PBE+rVV10L predicts that SrCaSn2O6 (space group P4/mmm) (remark: doubtful: it includes the strain energy of another functional's geometry) has a formation energy per atom of -2.24 eV/atom. HSE06@PBE predicts that beta-cadmium diphosphide has a computed E<sub>gap</sub> of 2.16 eV. Experiment gives CdP2 (P43212) a band gap of 2.02 eV (single crystal, 293 K). LDA gives PtNiGeSi (space group No. 31) (+1.6% equibiaxial strain in (100)) a computed E<sub>gap</sub> of 0.00 eV. PBE predicts that beta-manganese pyrovanadate (uniaxial strain ε = -1.5% along [100]) has a volume per atom of 12.6 Å^3/atom. Measurements on unstrained Mn2V2O7 (C2/m) find a volume of 12.85 Å³/atom (diffraction). LDA gives Si<sub>2</sub>SeCTe<sub>5</sub> (space group No. 156) (1 GPa) (remark: doubtful) a near-Fermi-level density of states (DOS, window half-width ≈ 0.2 eV) of 0.158 states/eV per atom. PBEsol predicts that TaNb<sub>2</sub>P<sub>3</sub> (space group No. 43) (+0.75% equibiaxial strain in (001)) has a total energy per atom referenced to zero strain of 1.817 meV atom⁻¹ and a mean in-plane stress σ<sub>∥</sub> (positive = tensile) of 2.848 GPa. PET-OMat-S+D3(BJ) (machine-learned potential) predicts that α-manganese sulfate (-0.75% equibiaxial strain in (100)) has a volume per atom of 12.0 Å^3/atom. Measurements on unstrained MnSO4 (Cmcm) find a volume of 12.09 Å³/atom (diffraction). PET-OMat-S (machine-learned potential) gives MoCr<sub>3</sub>O<sub>8</sub> (space group No. 10) (uniaxially strained by -2.4% along [001], zero transverse strain) a total energy per atom referenced to zero strain of 4.571 meV atom⁻¹ and a tension-positive uniaxial stress of -5.852 GPa. PBE predicts that DyMnSi<sub>3</sub> (space group No. 65) has a formation energy per atom of -0.43 eV/atom. GFN1-xTB (tight binding) predicts that 3C-silver has a polycrystalline shear modulus in the Voigt-Reuss-Hill approximation of 22.05 GPa, a Hill-averaged Young's modulus of 62.11 GPa, a stiffness matrix element C11 of 131.3 GPa, a stiffness matrix element C12 of 103.7 GPa, a stiffness matrix element C44 of 30.18 GPa and a Poisson's ratio ν<sub>H</sub> in the Hill approximation of 0.408. Experiment gives it a shear modulus of 30 GPa (bulk), a Young's modulus of 82.7 GPa (isotropic), a C11 of 124 GPa (single crystal, 300 K), a C12 of 93.4 GPa (fcc, 298 K), a C44 of 46 GPa (cubic, single crystal, 298 K) and a Poisson's ratio of 0.37 (fcc). SCAN gives ScZn3B (space group Pm-3m) a near-Fermi-level density of states (DOS, window half-width ≈ 0.2 eV) of 0.571 states/eV per atom. LDA gives NbCoCu (space group No. 74) (-0.8% equibiaxial strain in (001)) a net magnetization of 0.00 Bohr magnetons per atom.